Simulation summary

We ran MACE-MPA-0+D3(BJ) (machine-learned potential) on HfIn3Sc3MgO12 [C2, #5] and found that its formation enthalpy is -2.74 eV atom⁻¹.
We ran MACE-MPA-0 (machine-learned potential) on a (11-20)-oriented Co2NbScSb2 surface [R3m, #160] (d_slab = 4.2 Å) and found that its surface energy γ is 1.40 J/m^2.
When ordered InTe0.5Se0.5 [P3m1, #156] is calculated with SCAN (remark: doubtful: it includes the strain energy of another functional's geometry), the formation enthalpy is -0.50 eV atom⁻¹.
When In6Se5S [Cm, #8] is calculated with PBE+D3(BJ), the a is 6.949 Å, the cell length b is 12.03 Å, the lattice parameter c is 8.589 Å, the density ρ is 5.358 g/cm³, the nearest-neighbor distance averaged over all atoms is 2.621 Å and the β (conventional cell) is 105.6 degrees.
We ran PBE on a (100)-oriented CaN2 surface [I4/mmm, #139] (d_slab = 7.2 Å) and found that its work function is 2.51 eV.
We ran r2SCAN on a (0001)-oriented InGaO3 surface [R-3, #148] (d_slab = 4.7 Å) and found that its EA is 3.58 eV.
When a neutral palladium vacancy (VPd) (8-fold site) in Pd5Sr [P6/mmm, #191] (palladium-rich, 36 atoms/cell) is calculated with vdW-DF-cx (remark: doubtful: it includes the strain energy of another functional's geometry), the energy of formation is 1.45 eV.
We ran PBE on a (100)-oriented Mo5Ti surface [P2/m, #10] (d_slab = 5.5 Å) and found that its nearest-neighbor distance averaged over all atoms is 2.531 Å, its slab thickness between the outermost nuclei is 4.045 Å and its minimum interatomic distance is 2.475 Å.
We ran r2SCAN on PbRb2Cl6 [Fm-3m, #225] and found that its a is 10.27 Å. In experiments on it, a = 10.22 Å (K2PtCl6 type (J1_1)).
We ran PW91 on a (0001)-oriented Co2Fe surface [P-3m1, #164] (d_slab = 18.5 Å) and found that its net magnetic moment μ is 1.95 μB/atom.
We ran PBEsol on MgSiP2 [Pna2_1, #33] and found that its a is 6.548 Å, its cell length b is 8.052 Å, its lattice parameter c is 6.324 Å, its density ρ is 2.278 g/cm³, its nearest-neighbor distance averaged over all atoms is 2.311 Å and its minimum interatomic distance is 2.234 Å. Experimentally, MgSiP2 (chalcopyrite, I-42d) has a density of 2.29 g/cm³ (from lattice constants).
When Zn4S3O [P-43m, #215] is calculated with PBE, the highest Γ-point phonon frequency of the simulation cell is 374.5 1/cm and the ΔH_mix relative to ZnO (F-43m) and ZnS (F-43m) is 67.71 meV/atom.
When Eu4ClF7 [P-43m, #215] is calculated with SevenNet-l3i5 (machine-learned potential), the bulk modulus is 60 GPa.
When a (010)-oriented ordered In0.5Ga0.5N surface [R-3m, #166] (d_slab = 7.9 Å) is calculated with PBEsol (remark: doubtful: it includes the strain energy of another functional's geometry), the surface energy γ is 1.73 J/m^2.
When selenium at the phosphorus position (SeP) (site 3 of 5) in GaIn5P5Sb [P3m1, #156] (20% Se-doped) is calculated with PBE (remark: doubtful), the total spin magnetic moment of the cell is 0.101 Bohr magnetons and the max. atomic spin moment ms is 0.030 Bohr magnetons.
We ran PBE on tantalum at the niobium position (TaNb) in NbHfS4 [P-3m1, #164] (1 in every 4 substituted) and found that its mean density of states in a window of roughly ±0.4 eV centred on EF is 0.336 states/eV per atom.
When Sc3InGaN5 [Cm] is calculated with SevenNet-0 (machine-learned potential), the cell volume per atom is 11.5 A^3/atom.
We ran PBEsol on ordered Al0.75Ga0.25P [Pm, #6] and found that its bulk modulus is 86 GPa.
When a (11-20)-oriented WP surface [P-6m2, #187] (d_slab = 9.6 Å) is calculated with PBEsol, the nearest-neighbor distance averaged over all atoms is 2.421 Å, the slab thickness between the outermost nuclei is 8.472 Å and the minimum interatomic distance is 2.365 Å.
When hexagonal perovskite NiRbCl3 is calculated with PBEsol, the a is 6.875 Å and the lattice parameter c is 5.811 Å. As measured, it has a = 6.93, c = 5.89 Å (20 K, indexing of a neutron Laue pattern).
When ordered CdS0.8Se0.2 [R3m, #160] is calculated with r2SCAN, the calculated Eg (direct) is 1.185 eV.
We ran PBE on gallium at the tin position (GaSn) in Sn2AuPt [P-3m1, #164] (1 in every 18 substituted) and found that its mean density of states in a window of roughly ±0.4 eV centred on EF is 0.419 states/eV per atom.
When an isolated sheet of GaS [R-3m, #166] (layer count 4) is calculated with HSE06@PBE, the EA is 3.59 eV.
We ran PBEsol on In4AgCu3S8 [C2, #5] and found that its ΔH_mix relative to AgInS2 (Ama2) and CuInS2 (Ama2) is 1.303 meV/atom.
When the (010) surface of CaCdZn [Ima2] (16.0 Å film) is calculated with PBE, the work function is 2.87 eV.
When Ti2CN [R-3m, #166] is calculated with LDA, the mean density of states in a window of roughly ±0.4 eV centred on EF is 0.306 states/eV per atom.
We ran PBEsol on a (110)-oriented B2 AgSc surface [Pm-3m, #221] (d_slab = 7.2 Å) and found that its nearest-neighbor distance averaged over all atoms is 2.859 Å, its slab thickness between the outermost nuclei is 4.769 Å and its minimum interatomic distance is 2.796 Å.
When iron at the chromium position (FeCr) in full-Heusler AlCo2Cr (1 in every 8 substituted) is calculated with PBEsol, the substitution energy E_sub is -0.40 eV.
When the (11-20) surface of PdCoOSe [R3m] (6.3 Å film) is calculated with PBE, the nearest-neighbor distance averaged over all atoms is 1.994 Å, the slab thickness between the outermost nuclei is 5.199 Å and the minimum interatomic distance is 1.797 Å.
When titanium at the niobium position (TiNb) (site 4 of 4) in Nb6AsP5 [C2, #5] (1 in every 30 substituted) is calculated with PET-OMAD-S (machine-learned potential), the substitution energy E_sub is -0.35 eV.
When CuAl [R-3m, #166] is calculated with r2SCAN (remark: doubtful: it includes the strain energy of another functional's geometry), the formation enthalpy is -0.12 eV atom⁻¹. Measurements on CuAl (C2/m) find a formation enthalpy of -9.8 kcal/mol (298 K).
When a (010)-oriented CoB4 surface [Pnnm, #58] (d_slab = 10.6 Å) is calculated with PBEsol, the surface energy γ is 3.57 J/m^2.